Q: What does r²SCAN give for Li3Au3H4F2 [Cm]?
A: The volume is 11.5 Å³ per atom.

Q: What does GGA-PBEsol give for CuBS2 [I-42d] (+0.75% biaxial strain in the (100) plane)?
A: The volume is 13.9 Å³ per atom.

Task: estimate the HSE result for Li2CrOBr5 [Cm, #8].
Answer: volume 28.3 Å³ per atom

Q: What does r2SCAN-L give for MgSc2HfO6 [R-3, #148]?
A: The volume is 12.0 Å³ per atom.

Q: What does SevenNet-0 (machine-learned potential) give for PtCu3 [Pm-3m, #221]?
A: The volume is 12.9 Å³ per atom.

Task: estimate the HSE result for ordered Pd2In0.5Ga0.5Al2 [C2/m, #12] (under 3 GPa).
Answer: volume 16.4 Å³ per atom

Q: What does BLYP give for Sr2CaMg3 [P4/mmm, #123]?
A: The volume is 35.8 Å³ per atom.

Q: What does MACE-MPA-0 (machine-learned potential) give for ordered InAs0.8Sb0.2 [R3m, #160]?
A: The volume is 31.0 Å³ per atom.

Task: estimate the r2SCAN+rVV10 result for AuAl4Si [P4/mmm, #123].
Answer: volume 17.8 Å³ per atom

Q: What does HSE give for SrSnSSe [Pmm2]?
A: The volume is 28.5 Å³ per atom.

Task: estimate the GGA-PBEsol result for YCuTe2 [Cm, #8].
Answer: volume 27.0 Å³ per atom

Q: What does r²SCAN give for LiBa2TiO6 [Fm-3m]?
A: The volume is 13.5 Å³ per atom.

Task: estimate the TM result for ZrPd2Ga [Fm-3m, #225].
Answer: volume 16.3 Å³ per atom

Task: estimate the BEEF-vdW result for TiPdCuIn [F-43m, #216].
Answer: volume 16.4 Å³ per atom

Q: What does PET-OMat-S (machine-learned potential) give for ordered KNa0.5Li0.5Se [P-4m2, #115]?
A: The volume is 27.6 Å³ per atom.

Task: estimate the r²SCAN result for ordered In0.75Al0.25P0.5As0.5 [P3m1, #156] (-3% [1-100] uniaxial strain).
Answer: volume 25.3 Å³ per atom

Task: estimate the r2SCAN+SOC result for Hf3TiCN3 [Pmmm].
Answer: volume 11.4 Å³ per atom

Task: estimate the GGA-PBEsol result for ordered Ba3Mg0.5Zn0.5O4 [R32, #155].
Answer: volume 18.2 Å³ per atom

Task: estimate the HSE result for InSb-IV [Cmcm, #63] (+2.4% [100] uniaxial strain).
Answer: volume 28.5 Å³ per atom
Measurements on unstrained InSb (F-43m) find a volume of 33.85 Å³/atom (diffraction).

Task: estimate the r²SCAN result for RbKCaH4 [I4mm].
Answer: volume 20.4 Å³ per atom

Task: estimate the r²SCAN result for TiNbC2 [R-3m, #166].
Answer: volume 10.7 Å³ per atom

Q: What does LDA give for Bi2O2Te [I4/mmm, #139]?
A: The volume is 19.5 Å³ per atom.

Q: What does r2SCAN+SOC give for ordered Sc0.125Ga0.75Al0.125N [P-42m, #111]?
A: The volume is 11.6 Å³ per atom.

Q: What does optB88-vdW give for LaOsSi3 [I4mm, #107] (-3% equibiaxial strain in (001))?
A: The volume is 18.1 Å³ per atom.

Task: estimate the GGA-PBEsol result for ordered KI0.25Cl1.75 [P1, #1].
Answer: volume 33.6 Å³ per atom

Task: estimate the optB88-vdW result for WNi3Mg2 [P4/mmm, #123].
Answer: volume 13.6 Å³ per atom

Task: estimate the GGA-PBEsol result for ordered Mg0.25Hg0.25Zn0.5S [P-4m2, #115].
Answer: volume 21.5 Å³ per atom

Q: What does MS-PBEl give for ordered MgHf0.5Zr0.5N2 [P2/m, #10]?
A: The volume is 11.4 Å³ per atom.

Task: estimate the HSE result for BaSnN2 [P4/nmm].
Answer: volume 17.7 Å³ per atom

Q: What does HSE06+D3(BJ) give for CaThI6 [C2/m, #12]?
A: The volume is 41.8 Å³ per atom.

Q: What does HSE give for ordered Sn1.5Si1.5Pb [P3m1, #156]?
A: The volume is 30.3 Å³ per atom.

Task: estimate the GGA-PBEsol result for RhPt5 [Cmmm, #65].
Answer: volume 14.8 Å³ per atom